Simulation summary

crystal	space group	system	method	remark	average volume per atom [Å³ per atom]	expt.
titanium tungsten nickel silicide TiW₂NiSi₄	Pm	-	SevenNet-l3i5 (machine-learned potential)	-	14.1	-
Y-Ru-Zn compound YRu₂Zn₃	P6/mmm	-	vdW-DF-cx	-	16.2	-
Mn4Ru8SbAs3	Pm-3m	-	r²SCAN	-	13.9	-
F6 Ge1 K2 Mn1	R-3	parallel spins	PBEsol	-	15.4	-
C6H5FN2	P-1	-	r2SCAN+D3(BJ)	-	10.0	-
C6H12Cl2HgN4O3	P-1	-	rVV10	-	10.5	volume = 10.76 Å³/atom (294 K, diffraction)
V3Mo5	Im-3m	-	TM	-	14.7	-
Co-Ni-Al compound CoNiAl₂	I4/mmm	-	EAM (force field)	-	13.2	-
lithium bismuth niobium oxide LiBi₂NbO₆	R3	R3 ordered phase, 40% dissimilar pairs	PET-MAD-S 1.6 (machine-learned potential)	doubtful: a label or description may not fit the structure that was computed	14.2	-
naphthalene (C₁₀H₈)	-	-	LDA	-	8.5	volume = 9.50 Å³/atom (80 K, diffraction)
C1 I1 P1	Pmmn	-	rev-vdW-DF2	-	31.5	-
Hf-Zn-In compound Hf₄Zn₂In₅	P2/m	-	PBEsol	-	19.9	-